DFT results

| compound | space group | system | theory | remark | result | experiment |
|---|---|---|---|---|---|---|
| Ga₂AlP₃ | P3m1 | neutral vacancy on the P sublattice (next to 3 Al and 1 Ga), periodic cell with 24 atoms | HSE06 | doubtful | net spin moment of the cell 0.500 μB; largest spin moment on one atom 0.038 μB | - |
| α-GeS | - | two-dimensional crystal, 1-layer | rev-vdW-DF2 | - | electron affinity 3.52 eV | GeS (Pnma): electron affinity = 4.11 eV (photoemission ionisation energy minus band gap) |
| Ag | Fm-3m | - | LDA | - | lattice constant a 4.003 Å; density 11.17 g/cm³; mean distance to the nearest neighbour 2.831 Å; mean distance from Ag to its 12 nearest neighbours 2.831 Å | a = 4.085 Å (fcc), density = 10.5 g/cm³ (pure) |
| ordered Sc₀.₈Al₀.₂N | C2/m | (100) surface, thickness t = 18.0 Å | PBE | - | work function 3.20 eV | - |
| Tc | Fm3̄m | (001) surface, thickness t = 3.9 Å | PBE | - | surface energy 2.82 J/m2 | - |
| YTaO4 | P21 | - | PBEsol | - | lattice constant a 5.133 Å; lattice constant b 5.178 Å; lattice constant c 5.333 Å; density 7.892 g/cm³; mean distance to the nearest neighbour 2.036 Å; β of the conventional cell 97.61 ° | YTaO4 (phase not stated): density = 7.5 g/cm³ (Nb-activated phosphor) |
| RhCo | R3̄m | - | PBEsol | - | volume 12.2 Å³/atom | - |
| GaAlP2 | R3m | (11-20) surface, 5.8 Å film | LAK | - | ionization energy 5.89 eV | - |
| hexagonal Gd₂O₃ | P3̄m1 | neutral vacancy on the O sublattice (6-fold site), periodic cell with 30 atoms | PBEsol | - | net spin moment of the cell 84 μB; largest spin moment on one atom 6.750 μB | - |
| ordered GaSe₀.₅S₀.₅ | - | neutral S-on-Se antisite defect in a sheet, periodic cell with 36 atoms | r2SCAN+D3(BJ) | doubtful | electron affinity 3.52 eV | - |
| ordered InSe₀.₆₂₅S₀.₃₇₅ | Pm | neutral vacancy on the S sublattice (site 3 of 3), relative to the pure elements, supercell of 32 atoms | r2SCAN+D3(BJ)-ATM | doubtful: it includes the strain energy of another functional's geometry | defect formation energy 2.87 eV | - |
| SrSnP | - | slab cut parallel to the (100) plane, ~9 Å thick, indexed on the ordered crystal's axes, outermost Sn replaced by Al | r2SCAN | - | calculated band gap 0.00 eV | - |